With r²SCAN, we obtain for HfNb3 in Fm-3m a cell volume per atom of 19 Å^3/atom.
Calculations on Nb3RuCN2 in Immm with r2SCAN+rVV10 yield a density of states within about 0.2 eV of the Fermi energy of 0.594 states/eV per atom.
With HSE06+D3(BJ), we obtain for Zr2SiAsTe2 in P-4m2 (+1.5% biaxial strain in the (001) plane) (remark: doubtful: it relaxed to a cell whose proportions differ from the given one's by over 8%) a calculated Eg of 0.0 eV.
With vdW-DF3-opt2, we obtain for CaCdAl8O14 in C2 (-0.75% uniaxial strain along [010]) a cell volume per atom of 12 Å^3/atom.
With GGA-PBEsol, we obtain for Sr2Au4ZnGaIn2 in C222 a frequency of the lowest Γ-point optical mode (negative values denote imaginary frequencies) of 33.19 cm^-1.
Calculations on α-cristobalite silica (-0.5% biaxial strain in the (001) plane) with DD-RSH-CAM yield a calculated Eg of 10.8 eV. When unstrained SiO2 (phase not stated) is measured, the band gap is 9.0 eV (indirect).
Calculations on ZrTaSi in Imma with PET-OMAD-S (machine-learned potential) yield a frequency of the lowest Γ-point optical mode (negative values denote imaginary frequencies) of 88.59 cm^-1.
With HISS, we obtain for Ti2NbMoN2 in Imm2 a cell volume per atom of 12 Å^3/atom.
Calculations on CoNiTe2O2 in P4mm with OFR2 (remark: doubtful: the cell and its end members may not have kept one structure) yield an energy of mixing ΔE_mix (reference states: NiTeO and CoTeO, both in space group P4/nmm) of -39.02 meV per atom.
With GGA-PBEsol, we obtain for zirconium carbosulfide MAX phase (-1.5% biaxial strain in the (10-10) plane) a ρ(300 K) of 14 uOhm cm. In experiments on unstrained Zr2CS (211 MAX phase, hexagonal, P63/mmc), the resistivity is 176 μΩ cm (ceramic, 99.2% dense, 293.15 K, four-probe).
Calculations on L21 HfPd2In with optB88-vdW (remark: without LO-TO splitting) yield a highest-frequency Γ mode without LO–TO splitting of 155 cm^-1.
Calculations on CuAgGa2Br8 in C2 (at 1.5 GPa) with B3PW91 yield a calculated direct gap Eg,dir of 3.728 eV.